DFT results

Cu2HgSiSSe3 (010) surface (Cm), 4.0 Å film; HSE; theoretical smallest direct gap 2.557 eV
Rb2HfCl6 (rubidium hafnium chloride) (R-3); HSE; theoretical smallest direct gap 5.437 eV
scheelite-type YVO4 (101) surface (I4_1/a), 9.1 Å film; r2SCAN+rVV10; theoretical smallest direct gap 3.461 eV [measured: bulk YVO4 (zircon, I41/amd): band gap 3.8 eV (single crystal, optical absorption and reflectance)]
TlSbF6 (C2/m), (100) surface, 15.3 Å film; HSE12s; theoretical smallest direct gap 5.592 eV
CsBH4 (001) surface (F-43m), 7.2 Å film; GW (G0W0 from r2SCAN) (remark: doubtful); theoretical smallest direct gap 9.021 eV
KSrBr3 (potassium strontium bromide) (Cmcm), (110) face, 12.6 Å film; HISS+SOC; theoretical smallest direct gap 5.439 eV
AgSnCl3 (silver tin chloride) (R-3), (0001) face, 12.0 Å film; HSE12s; theoretical smallest direct gap 4.045 eV
BaTeO4 (P2_1/c); HSE; theoretical smallest direct gap 4.332 eV
RbIF, (101) film, about 8 Å thick (on the ordered crystal's own axes), with Na for the outermost Rb; HISS; theoretical smallest direct gap 2.965 eV
SrZrO3 (strontium zirconium oxide) (C2/c), (001) face, 8.3 Å film; HSE; theoretical smallest direct gap 5.063 eV
Al3B2As5 (11-20) surface (R3m), 5.6 Å film; HSE; theoretical smallest direct gap 0.717 eV
Ge2O3 (R-3), isolated sheet, 2 layers; HSE; theoretical smallest direct gap 4.670 eV